Computed values

HSE06@PBE run on tetragonal bismuth oxyiodide, atomically thin sheet, 3-layer-thick film finished: calculated minimum direct energy gap = 2.673 eV [lab value: bulk BiOI (P4/nmm): smallest direct gap 1.94 eV (298 K, optical absorption)]
BLYP run on (110) HfPtS2Se2 surface in Imm2, orthorhombic, d_slab = 15.8 Å finished: calculated minimum direct energy gap = 0.366 eV
r2SCAN run on (010) Nb2AsP surface in Pc, monoclinic, d_slab = 14.3 Å (remark: doubtful: the gap is so narrow that the bands may be crossed or inverted) finished: calculated minimum direct energy gap = 0.172 eV
HSE06@PBE run on (0001) alpha-quartz silica surface, d_slab = 5.5 Å finished: calculated minimum direct energy gap = 5.519 eV [lab value: bulk SiO2 (P42/mnm): optical gap 8.75 eV (single crystal, 290 K, optical absorption threshold)]
LDA run on Mg4ZnO5 in Immm, (010) surface, 8.4 Å film finished: calculated minimum direct energy gap = 3.044 eV
HSE06@PBE run on (100) In2Al3P5 surface in Imm2, orthorhombic, d_slab = 6.0 Å finished: calculated minimum direct energy gap = 1.451 eV
HSE06@PBE run on In2SeS in R3m, rhombohedral, atomically thin sheet, 2-layer-thick film finished: calculated minimum direct energy gap = 1.855 eV
r2SCAN run on zincblende gallium antimonide in F-43m, cubic finished: calculated minimum direct energy gap = 0.394 eV [lab value: band gap 0.72 eV (zinc blende, 300 K, optical absorption)]
PBEsol run on (11-20) germanium monosulfide surface in R3m, rhombohedral, d_slab = 11.3 Å (remark: doubtful: the cells may differ in a second way, such as a distortion that only some of them made, so their differences needn't come from the stated change) finished: calculated minimum direct energy gap = 0.792 eV [lab value: bulk GeS (Pnma): smallest direct gap 1.7 eV (single crystal, 20 K, photoreflectance)]
HSE03 run on LaLuN2 in P4/mmm, (110) surface, 12.4 Å film (remark: doubtful: the k-points may have missed a band edge, or a crossing of bands) finished: calculated minimum direct energy gap = 0.167 eV
HSE03 run on lead bromide in P63mc, hexagonal, atomically thin sheet, 3-layer-thick film finished: calculated minimum direct energy gap = 3.272 eV [lab value: bulk PbBr2 (Pnma): band gap 4.1 eV (8 K, two-photon excitation spectroscopy)]
LDA run on InGaSeTe in R3m, rhombohedral, atomically thin sheet, 1L nanosheet finished: calculated minimum direct energy gap = 1.778 eV
PBEsol+D3(BJ) run on 4H-lead iodide finished: calculated minimum direct energy gap = 2.175 eV [lab value: PbI2 (P63mc): optical gap 2.55 eV (nanostructure, 4 nm, 4 K, exciton photoluminescence peak wavelength)]
WC run on (010) CaZn3O4 surface in Amm2, orthorhombic, d_slab = 11.8 Å (remark: doubtful: the cells may differ in a second way, such as a distortion that only some of them made, so their differences needn't come from the stated change) finished: calculated minimum direct energy gap = 1.551 eV
PBEsol run on InGaN2 in R-3m, rhombohedral finished: calculated minimum direct energy gap = 0.625 eV [lab value: In0.5Ga0.5N (alloy, wurtzite, P63mc): band gap 1.75 eV (film, 295 K, optical absorption)]
HSE06 run on silver copper sulfide in Cmcm, orthorhombic finished: calculated minimum direct energy gap = 1.209 eV [lab value: AgCuS (room-temperature orthorhombic (beta), Cmc21): band gap 1.25 eV (powder, 300 K, diffuse reflectance)]
HSE06@PBE run on gamma-indium sulfide in P-3m1, trigonal, atomically thin sheet, 1L nanosheet finished: calculated minimum direct energy gap = 2.021 eV [lab value: bulk In2S3 (β, I41/amd): smallest direct gap 2.0 eV (300 K, optical)]
PBEsol+D3(BJ) run on CdI2-type magnesium bromide finished: calculated minimum direct energy gap = 4.415 eV [lab value: band gap 8.2 eV]
HSE06 run on H-LaBO3 in P21/m, (010) surface, 10.3 Å film finished: calculated minimum direct energy gap = 5.492 eV
PBE+D3(BJ) run on Mg2ZnO3 in C2/m, (010) surface, 4.5 Å film finished: calculated minimum direct energy gap = 0.938 eV
rVV10 run on GeBi2S2Te2 in R3m, sheet, 1 layer finished: calculated minimum direct energy gap = 1.011 eV
HSE06@PBE run on WMoS4 in Pmma, orthorhombic finished: calculated minimum direct energy gap = 1.921 eV [lab value: Mo0.5W0.5S2 (alloy, P63/mmc): smallest direct gap 1.86 eV (300 K, A exciton transition energy, exciton binding not added)]
HSEsol run on (001) rocksalt lead telluride surface in Fm-3m, cubic, d_slab = 12.9 Å (remark: doubtful: the k-points may have missed a band edge, or a crossing of bands) finished: calculated minimum direct energy gap = 1.599 eV [lab value: bulk PbTe (rocksalt, Fm-3m): smallest direct gap 0.32 eV (300 K, direct)]
HSE06@PBE run on PbSn2O3 in P21/m, monoclinic finished: calculated minimum direct energy gap = 2.150 eV
HSE06@PBE run on (11-20) lanthanum yttrium oxide surface in P3m1, trigonal, d_slab = 5.7 Å finished: calculated minimum direct energy gap = 4.007 eV
PBEsol run on zinc-blende GaP in F-43m, (110) surface, 11.7 Å film finished: calculated minimum direct energy gap = 1.694 eV [lab value: bulk GaP (zincblende, F-43m): smallest direct gap 2.78 eV (300 K)]
rev-vdW-DF2 run on WMoO6 in Pmc21, orthorhombic, atomically thin sheet, 2-layer-thick film finished: calculated minimum direct energy gap = 1.628 eV
LDA run on Sn5ZnO6 in Pm finished: calculated minimum direct energy gap = 1.637 eV
HSE06@PBE run on (100) IrSbTe surface in Pca21, orthorhombic, d_slab = 12.8 Å finished: calculated minimum direct energy gap = 0.775 eV
PBE+D3(BJ) run on WSSe in Imm2, orthorhombic, atomically thin sheet, 2-layer-thick film finished: calculated minimum direct energy gap = 1.494 eV [lab value: WSSe (alloy, P63/mmc): optical gap 1.77 eV (1 layer, micro-photoluminescence peak)]
HSE06@PBE run on (11-20) Ca2Zn2S3Se surface in P3m1, trigonal, d_slab = 6.3 Å finished: calculated minimum direct energy gap = 3.416 eV
PBEsol run on (100) PtGeSe surface in Pca21, orthorhombic, d_slab = 9.0 Å (remark: doubtful: the gap is so narrow that the bands may be crossed or inverted) finished: calculated minimum direct energy gap = 0.167 eV